Computed values

Within GGA-PBEsol, In4AlN5 (R3m) is found to have a calculated band gap of 0.0 eV. Within HSE06@PBE, matlockite PbFCl is found to have a calculated band gap of 4.5 eV. When PbFCl (P4/nmm) is measured, the band gap is 5.2 eV (single crystal, reflection spectroscopy). Zn$_2$Na$_2$O$_3$ (P4$_3$2$_1$2, tetragonal) (+2% biaxial strain in the (100) plane) was studied in GGA-PBEsol, where its calculated band gap equals 1.2 eV. Ca$_3$SeTe$_2$ (P$\bar{6}$m2, hexagonal) was studied in HSE, where its calculated band gap equals 2.4 eV. Within LDA+U, Hf$_2$FeCuO$_6$ (R3, rhombohedral) is found to have a calculated band gap of 1.2 eV. hexagonal MnPtGa (P63/mmc) (no spin) was studied in DFT-LDA, where its calculated band gap equals 0.0 eV. Within GGA-PBEsol, TiTa (Cmmm) (+2.4% uniaxial strain along [100], other dimensions held) is found to have a calculated band gap of 0.0 eV. Within GGA-PBEsol, ilmenite-type SnCaO$_3$ (at 6 GPa) is found to have a calculated band gap of 3.3 eV. Experiment gives SnCaO3 (R-3) at ambient pressure a band gap of 4.4 eV (powder, optical absorption). CuPt-ordered In$_{0.5}$Ga$_{0.5}$As (R3m, rhombohedral) (+1% biaxial strain in the (0001) plane) was studied in r²SCAN (remark: doubtful: the gap is so narrow that the bands may be crossed or inverted), where its calculated band gap equals 0.1 eV. In the lab, In0.5Ga0.5As (alloy) shows a band gap of 0.8 eV (polycrystal, 100 K, direct, n = 5e16 to 2.5e18 cm-3, photoconductivity). Within r2SCAN+D3(BJ), chalcopyrite ZnGeP$_2$ (+1.5% uniaxial strain along [001], other dimensions held) is found to have a calculated band gap of 1.4 eV. Measurements on unstrained ZnGeP2 (chalcopyrite, I-42d) find a band gap of 2.2 eV (0 K, direct). PbCsF$_2$I (Pmmm, orthorhombic) was studied in HSE06@PBE, where its calculated band gap equals 3.8 eV. Cd$_2$SbPTe$_6$ (Cm, monoclinic) was studied in DFT-LDA, where its calculated band gap equals 0.0 eV. TiSrO$_3$ (Amm2, orthorhombic) was studied in GW (G0W0 from PBE), where its calculated band gap equals 3.6 eV. In experiments on TiSrO3 (perovskite), the band gap is 3.2 eV (n-type anode, band-gap light photon energy). Within MS2, delta3-MoN (-3% uniaxial strain along [0001]) is found to have a calculated band gap of 0.0 eV. When unstrained MoN (hexagonal, ordered, P63mc) is measured, the band gap is 0 eV (a metal, no gap). Within PBE+SOC, 4H-ZnS is found to have a calculated band gap of 2.0 eV. In experiments on it, the band gap is 3.85 eV (4H). ordered Cd$_{0.5}$Hg$_{0.5}$Te (P4/mmm, tetragonal) (-0.75% uniaxial strain along [001]) was studied in r²SCAN, where its calculated band gap equals 0.0 eV. Within r²SCAN, MoNbN2 (P-6m2) is found to have a calculated band gap of 0.0 eV. Al$_2$InSb$_3$ (Imm2, orthorhombic) (on the lattice of InGa2Sb3) was studied in r²SCAN, where its calculated band gap equals 1.3 eV. In$_2$Cd$_2$O$_5$ (P$\bar{3}$m1, trigonal) was studied in DFT-LDA, where its calculated band gap equals 0.3 eV. Sn2S3Se (P3m1) (on the lattice of Zr2S3Se) was studied in DFT-LDA, where its calculated band gap equals 0.6 eV. Pt$_3$Co$_2$Rh (P4/mmm, tetragonal) was studied in GGA-PBE, where its calculated band gap equals 0.0 eV. Within r²SCAN, B2 AuCs (at 2 GPa) is found to have a calculated band gap of 1.2 eV. As measured, AuCs (Pm-3m) at ambient pressure has a band gap of 2.5 eV. Within HSE06@PBE, SnCdGe$_2$O$_7$ (C2, monoclinic) is found to have a calculated band gap of 3.6 eV. Within LAK, MnSO4 (Cmcm) is found to have a calculated band gap of 3.1 eV.